{"formula": "CuScOTe", "sg": "P4/nmm", "case": "at 300 K", "xc": "r2SCAN meta-GGA", "lattice thermal conductivity (a) [W/(m K)]": 2.6, "lattice thermal conductivity (b) [W/(m K)]": 2.6, "lattice thermal conductivity (c) [W/(m K)]": 0.77}
{"formula": "SrZrSi2O7", "sg": "C2", "case": "at 600 K", "xc": "r2SCAN meta-GGA", "lattice thermal conductivity (a) [W/(m K)]": 2.2, "lattice thermal conductivity (b) [W/(m K)]": 1.5, "lattice thermal conductivity (c) [W/(m K)]": 2.1}
{"formula": "beta-ZnP2", "case": "at 300 K", "xc": "r2SCAN meta-GGA", "lattice thermal conductivity [W/(m K)]": 18, "isotopically pure lattice thermal conductivity [W/(m K)]": 19, "lattice thermal conductivity in 100 nm grains [W/(m K)]": 5.3, "lattice thermal diffusivity [mm²/s]": 10, "isochoric heat capacity [MJ/(m³ K)]": 1.81, "heat capacity weighted anharmonic linewidth percent of frequency": 0.86, "observed": "ZnP2 (P41212): thermal conductivity = 14 W/(m K) (single crystal, 300 K)"}
{"formula": "chalcopyrite-type ZnSnSb2", "case": "at 600 K", "xc": "r2SCAN+rVV10", "lattice thermal conductivity (a) [W/(m K)]": 5.4, "lattice thermal conductivity (b) [W/(m K)]": 5.4, "lattice thermal conductivity (c) [W/(m K)]": 5.0}